{"formula": "ordered Na0.5Li0.5TaO2", "sg": "P-3m1", "case": "+1.6% biaxial strain in the (0001) plane", "xc": "WC", "calculated energy gap [eV]": 1.1}
{"formula": "InPtLaSi2", "sg": "Pmm2", "case": "+1% uniaxial strain along [100]", "xc": "GGA-PBE", "calculated energy gap [eV]": 0.0}
{"formula": "Co8NbW2Ti", "sg": "P3m1", "xc": "GGA-PBEsol", "calculated energy gap [eV]": 0.0}
{"formula": "A15 Ta", "lab value": "Ta (Im-3m): band gap 0 eV (a metal, no gap)", "xc": "optB88-vdW", "calculated energy gap [eV]": 0.0}